Compound  Space group  System  Functional  Volume [Å³/atom]  expt.
Cl2O4  P21/m  -  r2SCAN+D4  16.6  -
Ag3KLi2S3  P6322, no. 182  -  r2SCAN+rVV10  20.8  -
BaIrO3  Pnma  -  DFT (PBE)  15.4  BaIrO3 (Pm-3m): volume 13.79 Å³/atom (diffraction)
K2CuScCl6  P21  no spin  r2SCAN+rVV10  24.7  -
Cu2HgS2  P21/c  no spin  r2SCAN meta-GGA  20.1  -
BaBi4K  F-43m, no. 216  -  r2SCAN meta-GGA  36.3  -
Cl3Co2I  C2, no. 5  -  r2SCAN+U+rVV10  27.9  -
rhombohedral lanthanum iron oxide  R-3c, no. 167  -  r2SCAN+U  12.2  LaFeO3 (Pnma): volume 12.14 Å³/atom (275 K, diffraction)